DFT results

PBEsol predicts that CoNiAl₂ intermetallic in Pm, #6 (+1.6% equibiaxial strain in (001)) has a net magnetic moment μ of 0.07 μB per atom.
EAM (force field) gives Co2PdNi4 in R-3m a volume per atom of 11.7 Å³ per atom.
PBE predicts that NaNd4Fe10As10 in I4/m has a formation energy from the elements of -0.56 eV atom⁻¹.
HSE06@PBE gives a 2D form of ordered Mo₀.₂₅W₀.₇₅Se₂ (biaxial in-plane strain ε = +3%) an EA of 3.83 eV.
PBEsol predicts that HfWO₅ (hafnium tungsten oxide) in Pm, #6 (-1.5% equibiaxial strain in (100)) has a volume per atom of 13.3 Å³ per atom.
PET-MAD-S 1.6 (machine-learned potential) predicts that CdHg3STe3 in Pmm2 has a Voigt–Reuss–Hill shear modulus of 12.71 GPa, a polycrystalline Young's modulus (Hill) of 34.61 GPa, a ν_VRH of 0.361, a longitudinal wave velocity of the polycrystalline aggregate of 2.866 km/s, a polycrystalline transverse sound velocity of 1.335 km/s and a Debye temperature ΘD from the average sound velocity of 139.8 K.
PBE predicts that CrAu4 in I4/m (no spin) has a calculated band gap Eg of 0.00 eV.
SevenNet-0 (machine-learned potential) predicts that RuCo3Si8 in R-3m (+2.4% biaxial strain in the (0001) plane) has a volume per atom of 13.6 Å³ per atom.
PBE predicts that PtNi₂Cu₄ intermetallic in R3m, #160 (uniaxially strained by -1% along [0001]) has a mean strain normal to the load axis of 0.248 %.
Experimentally, CdO (rocksalt, Fm-3m) has a highest zone-centre phonon of 262 cm⁻¹ (infrared measurements). BLYP predicts that cadmium monoxide (CdO) in P4₂/mnm, #136 (remark: without LO-TO splitting) has a top zone-centre optical mode of 481 cm⁻¹.
r2SCAN gives Fe₇Ru intermetallic in P6̄m2, #187 (external pressure of 4 GPa) (remark: doubtful) a unit-cell parameter a of 4.936 Å, a unit-cell parameter c of 3.886 Å, a density of 9.963 g/cm³, an average nearest-neighbor distance of 2.395 Å, a d_min(Fe–first shell) of 2.374 Å and a distance from iron to the furthest atom in its first coordination sphere of 2.563 Å.
PBE predicts that NiIn4AuSn4 in C2 has a calculated band gap Eg of 0.00 eV.